Computed values

Crystal & Symmetry & Case & Functional & Remark & Result & measured \\
\hline
Cs$_{3}$Bi$_{2}$I$_{6}$Cl$_{3}$ & P$\bar{3}$m1, no. 164 & r2SCAN+rVV10 optimized structure & CAM-B3LYP & - & theoretical E$_{g}$ (direct) 5.11 eV & optical gap = 2.07 eV \\
NbCo3 & P63mc & - & BEEF-vdW & - & local spin moment on Nb 0.36 μB; local spin moment on Co 1.56 μB & - \\
corundum-type titanium(III) oxide & - & - & HSE06+D3 & - & bulk modulus B 213 GPa & bulk modulus = 207.6 GPa (adiabatic) \\
A15 Cr$_{3}$Ir & - & - & r2SCANh & - & net magnetic moment μ 0.07 μB per atom & - \\
HgCl & I4/mmm & - & PBE0 & - & highest Γ-point phonon frequency including LO-TO splitting 301 cm^-1 & - \\
Sr$_{2}$ZnSn$_{2}$OS$_{6}$ & P$\bar{4}$2$_{1}$m, no. 113 & - & r2SCAN & - & ΔH$_{f}$ -1.42 eV per atom & - \\
Cs$_{2}$Ag$_{2}$TiS$_{4}$ & P4$_{2}$/mcm, no. 132 & - & optB88-vdW & - & ΔH$_{f}$ -1.13 eV per atom & - \\
Na2SO3 & P-3 & - & revTPSS & - & ΔH$_{f}$ -1.66 eV per atom & formation enthalpy = -1095 kJ/mol (298 K) \\
reedmergnerite (NaSi$_{3}$BO$_{8}$) & - & - & PBE0 & - & theoretical E$_{g}$ (direct) 7.95 eV & - \\
Ti$_{2}$InC MAX phase & - & - & revTPSS & - & a 3.115 Å; c 14.044 Å & a = 3.13, c = 14.06 Å (MAX phase) \\
A15 Zr$_{3}$Au & - & - & PET-OMATPES (a learned potential that was trained on r2SCAN), at its own relaxed structure and not DFT's & - & volume per atom 20.9 Å³/atom & volume = 20.64 Å³/atom (diffraction) \\
half-Heusler LiCdP & F-43m & - & SCAN & - & a 6.075 Å & a = 6.089 Å (powder X-ray diffraction) \\
spinel manganese ferrite & - & - & r2SCAN0 & - & theoretical E$_{g}$ (direct) 3.00 eV & - \\
A15 V$_{3}$Ge & - & - & rev-vdW-DF2 & - & ΔH$_{f}$ -0.34 eV per atom & formation enthalpy = -141.2 kJ/mol (cubic, 298 K) \\
omega-tungsten diboride & - & - & AM05 & - & effective isotropic shear modulus μ 241 GPa; aggregate Young's modulus 586 GPa; aggregate Poisson's ratio 0.214; elastic tensor component C$_{11}$ 624 GPa; elastic tensor component C$_{12}$ 156 GPa; elastic tensor component C$_{13}$ 199 GPa & - \\
LaFe4Sb12 & Im-3 & - & PBEsol, at 300 K with vibrations, on the crystal relaxed again in that & - & volume per atom 22.0 Å³/atom & - \\
PdSn2 & I41/acd & - & PET-OMat (a learned potential that was trained on PBE), at its own relaxed structure and not DFT's & - & ΔH$_{f}$ -0.39 eV per atom & formation enthalpy = -150 kJ/mol (at 300 K, by direct drop calorimetry) \\
HgCr2S4 & Fd-3m & - & rev-vdW-DF2 & - & net magnetic moment μ 0.86 μB per atom & saturation moment per atom = 0.8571 μB (2 K, SQUID magnetometry) \\
alpha-manganese molybdate & - & - & HSE06+D3 & D3 may have made this false & local spin moment on Mn 4.16 μB & - \\
ErAu & Pm-3m & - & OFR2 & - & volume per atom 21.6 Å³/atom & volume = 21.94 Å³/atom (diffraction) \\
magnesiochromite (magnesium chromite) & - & - & B3LYP & - & volume per atom 10.5 Å³/atom & volume = 10.33 Å³/atom (diffraction) \\
wurtzite indium nitride & - & - & rVV10 & - & volume per atom 16.3 Å³/atom & volume = 15.39 Å³/atom (diffraction) \\
molybdenum oxydichloride & C2/m, no. 12 & - & r2SCAN+D4 & in its own antiferromagnetic order & net magnetic moment μ 0.00 μB per atom & - \\
tremolite (Ca$_{2}$Mg$_{5}$Si$_{8}$O$_{22}$(OH)$_{2}$) & - & - & r2SCAN+D3 & - & ε$_{s}$ 6.5 & static permittivity = 7.6 (tremolite) \\